SnSi5C6 [Pmm2] was studied in hybrid DFT (HSE06), where its calculated widest gap near the Fermi level equals 1.650 eV and its calculated gap between filled and empty levels equals 1.650 eV.

Within DFT (PBEsol), a P atom occupying a S lattice site (P(S)) in Cd2OS [I-42d] (12.5% P) is found to have a net spin moment of the cell of 1.001 μB and a largest spin moment on one atom of 0.231 μB.

Within hybrid DFT (HSE06), the Ga2GeS (110) surface [I-42d] (4.0 Å film) is found to have an ionization energy of 5.51 eV.

Within hybrid DFT (HSE06), a neutral vacancy on the Al sublattice (v(Al)) (12-fold site) in ScV4Al8 [I4/mmm] (26-atom cell, from the pure elements) (remark: doubtful: it includes the strain energy of another functional's geometry) is found to have a defect formation energy of 3.30 eV.

the Pd2Cu3Ga8 (010) surface [Cmmm] (6.1 Å film) was studied in hybrid DFT (HSE06) (remark: doubtful: it includes the strain energy of another functional's geometry), where its surface energy equals 1.20 J/m2.

The (110) surface of Ta2NbRu [Fm-3m] (6.8 Å film) was studied in DFT (r2SCAN), where its density of states within about 0.2 eV of the Fermi level equals 0.994 states/eV per atom.

Sn4HgSe5 [C2/m] was studied in MACE-MPA-0 (machine-learned potential), where its energy of formation equals -0.38 eV/atom.

Within DFT (r2SCAN), a neutral Zn vacancy (site 5 of 6) in CdZn6Se7 [R3m] (42-atom cell) is found to have a calculated widest gap near the Fermi level of 1.341 eV and a calculated gap between filled and empty levels of 0.000 eV.

Zr3As2 [Pnma] was studied in hybrid DFT (HSE06), where its calculated band gap equals 0.00 eV.

Within DFT (r2SCAN), the (11-20) surface of In2Ga2PSb3 [P3m1] (8.7 Å film) is found to have a mean distance to the nearest neighbour of 2.572 Å, a distance between the film's outermost nuclei of 7.593 Å and a shortest distance between two atoms of 2.287 Å.

NbV2Cr [C2/m] was studied in DFT (PBEsol), where its calculated band gap equals 0.00 eV.

the CuIrS2 (001) surface [C2/m] (12.2 Å film) was studied in BLYP (remark: doubtful: it includes the strain energy of another functional's geometry), where its surface energy equals 0.56 J/m2.

Within rev-vdW-DF2, the (010) surface of TaNbMo2 [Cmm2] (6.9 Å film) is found to have a work function of 4.90 eV.

A W atom occupying a Hf lattice site (W(Hf)) in HfCoGe2 [P4/nmm] (1 in 8) was studied in rev-vdW-DF2 (remark: doubtful: it includes the strain energy of another functional's geometry), where its substitution energy equals 2.58 eV.

tribarium silicate [P-43m] was studied in DFT (r2SCAN), where its volume equals 18.4 Å³/atom. When Ba3SiO5 (I4/mcm) is measured, the volume is 16.62 Å³/atom (diffraction).

Within DFT (PBEsol), a Bi atom occupying a Zr lattice site (Bi(Zr)) in a sheet of HfZrSnSe6 (1 in 4) is found to have a substitution energy of 3.56 eV.

An As atom occupying a S lattice site (As(S)) (site 2 of 3) in NbW2S3Te3 [Cm] (1 in 9) was studied in r2SCAN+rVV10+SOC (remark: doubtful: it includes the strain energy of another functional's geometry), where its substitution energy equals 1.80 eV.

Within hybrid DFT (HSE06), the Ta3WMn2 (101) surface [P4/mmm] (11.7 Å film) is found to have a net moment of 0.36 μB/atom.

Within DFT (r2SCAN), the CsScS2 (11-20) surface [R3m] (9.6 Å film) is found to have a surface energy of 0.44 J/m2.

Within DFT (r2SCAN), the RhPt2Zn (100) surface [I4/mmm] (5.8 Å film) is found to have a density of states within about 0.2 eV of the Fermi level of 0.895 states/eV per atom, a spin polarisation near the Fermi level of -0.67 % and a largest spin moment on one atom of 0.132 μB.

Within hybrid DFT (HSE06), the HfNb3CN2 (010) surface [Imm2] (11.1 Å film) is found to have a calculated band gap of 0.00 eV.

Neutral interstitial Li (Li(i)) in MgZn4Se4Te [Cm] (30-atom cell, from the pure elements) was studied in PET-OMAD-S (machine-learned potential), where its defect formation energy equals -0.43 eV.

Within DFT (r2SCAN), the BaSrSbI (11-20) surface [R3m] (7.3 Å film) is found to have a calculated smallest direct gap of 0.976 eV.

the Ca2LaBiO6 (11-20) surface [R-3] (6.0 Å film) was studied in DFT (PBEsol), where its electron affinity equals 4.32 eV.